[DD-PBE0] ClGaSe in P2_1/m, on the lattice of GaSCl: theoretical band gap = 3.71 eV
[HSE06] GaNTi2 in R3m: lowest Γ-point phonon frequency excluding acoustic modes (imaginary reported as negative) = 122.0 cm^-1
[r²SCAN+D3(BJ)] N3TiZr2 in Immm: mean density of states in a window of roughly ±0.2 eV centred on EF = 0.391 states/eV per atom
[HSE06] NiPt7 in Fm-3m (remark: without LO-TO splitting): highest-frequency Γ mode without LO–TO splitting = 207 cm^-1
[PBEsol] CdPb6STe6 in R3m, +0.75% biaxial strain in the (0001) plane: lowest Γ-point phonon frequency excluding acoustic modes (imaginary reported as negative) = 23.37 cm^-1
[PBEsol] Cu4ScZn in F-43m: lowest Γ-point phonon frequency excluding acoustic modes (imaginary reported as negative) = 95.47 cm^-1
[LDA] Ba3Fe2PbO9 in P-3m1 (remark: not the ground state): mean density of states in a window of roughly ±0.4 eV centred on EF = 0.319 states/eV per atom, spin polarization around the Fermi energy = -32.99 %, maximum spin magnetic moment on a single atom = 2.610 Bohr magnetons
[r²SCAN] AlAsBiGa in Pmc2_1: E_f = -0.22 eV atom⁻¹
[MACE-MPA-0 (machine-learned potential)] ordered In0.5Al0.25Ga0.25S in C2: mean atomic volume = 26.7 A^3/atom
[PET-OMat-S (machine-learned potential)] Mg2Zn2S3Te in Amm2, at 2 GPa: mean atomic volume = 23.2 A^3/atom
[HSE06] ordered Fr3TeSe0.5S0.5 in P3: theoretical band gap = 2.17 eV
[PBEsol] Zn2HgSe3 in I212121: mean density of states in a window of roughly ±0.4 eV centred on EF = 0.068 states/eV per atom
[r²SCAN+rVV10] Se in Cmcm: mean atomic volume = 29.2 A^3/atom; vs experiment: Se (P21/c): volume 28.47 Å³/atom (173 K, diffraction)
[r²SCAN] ordered In0.25Ga0.5Al0.25Sb0.5As0.5 in Amm2: density ρ = 5.135 g/cc, mean nearest-neighbour distance = 2.554 Å, a = 4.261 Å, unit-cell edge length b = 8.490 Å, c-axis lattice parameter = 12.06 Å, average distance d_avg from Sb to the 4 nearest atoms = 2.669 Å
[HSE06] MoN2Zn in P6_3mc, +3% biaxial strain in the (10-10) plane (remark: doubtful): theoretical minimum direct band gap = 1.711 eV
[r²SCAN] NbVMn2 in Fm-3m, on the lattice of NbVMo2 (remark: doubtful): mean density of states in a window of roughly ±0.2 eV centred on EF = 0.748 states/eV per atom, average vF = 4.384 10⁵ m/s, spin polarization around the Fermi energy = -18.85 %, maximum spin magnetic moment on a single atom = 2.998 Bohr magnetons